Formula; Symmetry; System; Functional; Remark; Cell volume per atom [Å³/atom]; expt.
GaS; I4/mcm; -; PET-OMAD-S (machine-learned potential); -; 19.9; GaS (P63/mmc): volume 21.57 Å³/atom (diffraction)
AlB2-type ScB2; -; at 12 GPa; DFT (LDA); -; 9.1; ScB2 (P6/mmm) at ambient pressure: volume 10.08 Å³/atom (diffraction)
half-Heusler NiFeSb; -; -; DFT-PBEsol; not the ground state; 15.9; -
IrPdGe2; P21; -; DFT-PBE; -; 15.4; -
BaSb2O6; P-31m, trigonal; -; DFT-PBEsol; -; 15.7; volume 15.59 Å³/atom (294 K, diffraction)
LuGa2AlSe6; R3, rhombohedral; -; optB88-vdW; -; 24.0; -
Zr2Nb2WRe; C2/m, monoclinic; -; DFT-PBE; -; 19.2; -
Ge3Hf3N8; R3, rhombohedral; -; DFT-PBEsol; -; 13.3; -